Q: What does PBEsol give for Hg₂InAlI₄ in P1 (remark: without LO-TO splitting)?
A: The top optical phonon is 335 cm⁻¹.

Q: What does PBEsol give for PtPd2 in P-3m1 (+3% biaxial strain in the (0001) plane) (remark: without LO-TO splitting)?
A: The top optical phonon is 208 cm⁻¹.

Task: estimate the LDA result for AgAsCO in P2₁/m (remark: without LO-TO splitting).
Answer: top optical phonon 1889 cm⁻¹

Q: What does PBEsol give for AgCuZnPbTe₄ in I-4 (remark: without LO-TO splitting)?
A: The top optical phonon is 187 cm⁻¹.

Task: estimate the rVV10 result for HSbS₂ in C2/m (ε_biax = +2.4% in the (010) plane, all other strains zero) (remark: without LO-TO splitting).
Answer: top optical phonon 2499 cm⁻¹

Q: What does HSE06 give for stannite-type AZTS (ε_biax = +1% in the (110) plane, all other strains zero) (remark: without LO-TO splitting)?
A: The top optical phonon is 338 cm⁻¹.

Q: What does PET-MAD-S 1.6 (machine-learned potential) give for Zn3CdBi2P2N8 in P1 (remark: without LO-TO splitting)?
A: The top optical phonon is 928 cm⁻¹.

Q: What does PBEsol give for Sc2MoB6 in P6/mmm (remark: without LO-TO splitting)?
A: The top optical phonon is 867 cm⁻¹.

Task: estimate the PBEsol result for ordered Sn₀.₂₅Si₀.₂₅Ge₀.₅ in Pm (uniaxially strained by +1% along [010]) (remark: without LO-TO splitting).
Answer: top optical phonon 374 cm⁻¹

Task: estimate the SG4 result for Ca3SeC3 in P-6m2 (remark: without LO-TO splitting).
Answer: top optical phonon 1727 cm⁻¹

Task: estimate the MACE-MPA-0 (machine-learned potential) result for Ag3In2 in P-3m1 (remark: without LO-TO splitting).
Answer: top optical phonon 153 cm⁻¹

Task: estimate the PBEsol result for ferroelectric orthorhombic hafnium(IV) oxide (under 2.5 GPa) (remark: without LO-TO splitting).
Answer: top optical phonon 745 cm⁻¹
Experiment gives HfO2 (monoclinic, P21/c) at ambient pressure a highest zone-centre phonon of 774 cm⁻¹ (highest Raman-active mode, Raman spectroscopy).

Task: estimate the BLYP+D3(BJ)-ATM result for BeZn₃Te₄ in P-43m (remark: without LO-TO splitting).
Answer: top optical phonon 430 cm⁻¹

Q: What does CAM-B3LYP give for LaFeF₆ in Fm-3m (remark: without LO-TO splitting)?
A: The top optical phonon is 618 cm⁻¹.

Q: What does HSE06 give for cuprite red copper oxide (+4.5% shear deformation between [110] and [001]) (remark: without LO-TO splitting)?
A: The top optical phonon is 631 cm⁻¹.
Measurements on unstrained Cu2O (cuprite, Pn-3m) find a highest zone-centre phonon of 605 cm⁻¹ (single crystal, infrared reflectance with Kramers-Kronig transformation).

Q: What does GAM give for Hg2Cd4SeTe5 in P3m1 (remark: without LO-TO splitting)?
A: The top optical phonon is 143 cm⁻¹.